formula  space group  case  theory  remark  result  experiment
LuCuS2  P3m1  -  the study of doping limits (r2SCAN, against HSE06's band edges)  -  n-type doping limit (E<sub>CBM</sub> − E<sub>F</sub>) 1.23 eV; p-type Fermi level limit above E<sub>v</sub> 0.24 eV; lower of the n-type and p-type doping limits 0.24 eV  -
TiWRe2  Fm-3m  -  DFT (r2SCAN)  -  crystal density 16.58 g/cm³; energy relative to the most stable decomposition products -70 meV per atom; atomisation energy per atom 7.33 eV per atom; DOS(E<sub>F</sub>) 0.27 per eV per atom  -
Ag<sub>4</sub>ZnSi<sub>2</sub>S<sub>7</sub>  Cc  start: HSE06  G0W0@HSE06  -  lowest direct HSE06+G0W0 bandgap 3.27 eV; E<sub>g</sub>^dir − E<sub>g</sub> (HSE06+G0W0) 0.30 eV  -
Ni7RhSi16  Fm-3m  dilute Rh solute  DFT (r2SCAN)  -  enthalpy of solution of the dopant -1.76 eV; enthalpy of solution of the dopant at saturation -0.04 eV; solute misfit volume ΔV 5.1 Å3; dopant–vacancy binding energy -0.10 eV  -
FeCoB<sub>2</sub>  Pmc2<sub>1</sub>  -  DFT (r2SCAN)  -  shear modulus 155 GPa; elastic modulus 392 GPa  -
TlLuTe<sub>2</sub>  R-3m  -  DFT (r2SCAN)  -  magnetic moment per atom 0.00 Bohr magnetons per atom  -
InSbS<sub>3</sub>  Pnma  -  hybrid DFT (HSE06)  -  computed band gap 2.13 eV  -
CrTeBr  Pmmn  -  hybrid DFT (HSE06)  -  computed band gap 0.00 eV  -
Hf<sub>4</sub>ZnN<sub>2</sub>  R-3m  -  r2SCAN+rVV10  -  magnetic moment per atom 0.00 Bohr magnetons per atom  -
Zn<sub>18</sub>TaW<sub>17</sub>N<sub>36</sub>  P-6m2  -  DFT (r2SCAN)  -  shear modulus 122 GPa; elastic modulus 321 GPa  -
Sc<sub>6</sub>Ir<sub>5</sub>Zn  Immm  -  DFT (r2SCAN)  -  shear modulus 68 GPa; elastic modulus 179 GPa  -
Cu<sub>2</sub>BeSiTe<sub>4</sub>  I-42m  -  derived from HSE06, and from the study of doping limits (r2SCAN+rVV10, against HSE06's band edges)  -  separation of the n-type and p-type Fermi-level pinning energies 0.35 eV  -
CdC2O2N2H6I2  P-1  Br on O's site  the study of a defect in HSE06 (with r2SCAN+rVV10's lattice and size correction)  -  donor level below the CBM (HSE06) 2.30 eV; defect acceptor charge transition level (CTL) relative to E<sub>V</sub> from the HSE06 hybrid functional 1.75 eV; deepest defect level from the nearest band edge (HSE06) 1.75 eV  -
Li3GdI3Br3  Cm  -  r2SCAN+rVV10  the magnetic order is undecided  magnetic moment per atom 0.70 Bohr magnetons per atom  -
Zr<sub>3</sub>NbC<sub>4</sub>  R-3m  -  r2SCAN+rVV10  -  magnetic moment per atom 0.00 Bohr magnetons per atom  -
C15 HfW<sub>2</sub>  -  -  DFT (r2SCAN)  -  cell volume per atom 18.1 Å^3/atom  volume 18.28 Å³/atom (diffraction)
TaB  I41/amd  -  DFT (r2SCAN)  -  cell volume per atom 11.2 Å^3/atom  TaB (Cmcm): volume 11.21 Å³/atom (diffraction)
CaNi3Zn2  Cmmm  -  DFT (r2SCAN)  -  enthalpy of formation -0.25 eV per atom  -
CaMg<sub>7</sub>Zn<sub>24</sub>O<sub>32</sub>  P1  -  r2SCANh  -  crystal density 5.01 g/cm³; energy relative to the most stable decomposition products 34 meV per atom  -
cubic quadruple perovskite SrMn<sub>7</sub>O<sub>12</sub>  -  -  DFT (r2SCAN)  -  bulk elastic modulus 209 GPa  -
Ge2SiO6  C2/c  -  hybrid DFT (HSE06)  -  computed band gap 5.84 eV  -
Na<sub>4</sub>TeO<sub>5</sub>  P-1  -  hybrid DFT (HSE06)  -  computed E<sub>g</sub>^dir 4.16 eV; bandgap calculated with spin–orbit coupling (SOC) 4.03 eV  -
Tl5Al3Se8  P-42m  -  r2SCAN+rVV10  -  cell volume per atom 26.6 Å^3/atom  -
FeAl<sub>15</sub>Sb<sub>12</sub>As<sub>4</sub>  R3m  -  r2SCAN+rVV10  -  bulk elastic modulus 61 GPa  -
Er<sub>2</sub>CuGa<sub>3</sub>  P3m1  -  DFT (r2SCAN)  -  enthalpy of formation -0.68 eV per atom  -
2H-MoTe<sub>2</sub>(0001) surface  P6<sub>3</sub>/mmc  -  r2SCAN+D4  -  γ<sub>surf</sub> 0.16 J/m²  -
Ti<sub>2</sub>TaAlC<sub>2</sub>  P6<sub>3</sub>/mmc  -  DFT (r2SCAN)  -  cell volume per atom 12.9 Å^3/atom  -
Hg3SeS2  Cc  -  HSE06+D3  -  enthalpy of formation -0.25 eV per atom  -
Th<sub>2</sub>Ir<sub>6</sub>B  Fm-3m  -  DFT (r2SCAN)  -  shear modulus 92 GPa; elastic modulus 245 GPa  -
Ta5Ga2Si  I4/mcm  -  DFT (r2SCAN)  -  cell volume per atom 16.3 Å^3/atom  -
Ca2Sb2O7  Fd-3m  -  DFT (r2SCAN)  -  magnetic moment per atom 0.00 Bohr magnetons per atom  -
Cs2HfO3  Cmcm  -  r2SCAN+rVV10  -  shear modulus 23 GPa; elastic modulus 60 GPa  -